Calculations on Ti3NbSi2Pb2 (Pmmm, No. 47) (pressurized to 16 GPa) with optB88-vdW yield a V/N of 16.5 Å³/atom.
With MACE-MPA-0+D3(BJ) (machine-learned potential), we obtain for WMoS3Te (Imm2, No. 44) (under biaxial strain of -0.75% in the (010) plane) a V/N of 19.3 Å³/atom.
With PBEsol, we obtain for Nd2CuS4 (I4/mmm, No. 139) a V/N of 20.1 Å³/atom.
Calculations on Ge5Si3 (P3m1, No. 156) (pressurized to 1.5 GPa) with MACE-MPA-0 (machine-learned potential) yield a V/N of 21.8 Å³/atom.
Calculations on AlTaRuCo5 (Pmm2) with PBEsol yield a V/N of 11.6 Å³/atom.
With PET-OMat-S (machine-learned potential), we obtain for berthierite (FeSb2S4) (Pnma, No. 62) (uniaxially strained by -2.4% along [100]) a V/N of 20.2 Å³/atom. In the lab, unstrained FeSb2S4 (Pnma) shows a volume of 21.77 Å³/atom (diffraction).
With rigid-ion Morse (force field), we obtain for cubic BaZrO3 (Pm-3m) (-0.75% biaxial strain in the (001) plane) a V/N of 14.6 Å³/atom. Measurements on unstrained BaZrO3 (Pm-3m) find a volume of 14.73 Å³/atom (diffraction).
With PBE, we obtain for Ta2O5 (Pmmn, No. 59) a V/N of 14.1 Å³/atom. When Ta2O5 (Pmmm) is measured, the volume is 12.73 Å³/atom (diffraction).
With LDA, we obtain for CuSbBr2I2 (P2/m, No. 10) (pressurized to 1.5 GPa) a V/N of 27.1 Å³/atom.
With PBEsol, we obtain for Ti2N2S (Cmc21, No. 36) a V/N of 17.7 Å³/atom.
With PET-MAD-S 1.6 (machine-learned potential), we obtain for ZnSnBi2 (R3m, No. 160) a V/N of 34.6 Å³/atom.
With LDA, we obtain for Hf2IrAgSn2 (R3m, No. 160) (uniaxially strained by +0.8% along [1-100]) a V/N of 20.8 Å³/atom.
With PBEsol, we obtain for PdPtS2 (P-3m1, No. 164) a V/N of 16.0 Å³/atom.
Calculations on PbCaZr2O6 (P4/mmm, No. 123) with MACE-MPA-0 (machine-learned potential) yield a V/N of 14.6 Å³/atom.
With PBE+U, we obtain for BiFe7O12 (Cm, No. 8) a V/N of 10.9 Å³/atom.
Calculations on CoPt2Si6 (I4/mmm, No. 139) with PBE yield a V/N of 15.1 Å³/atom.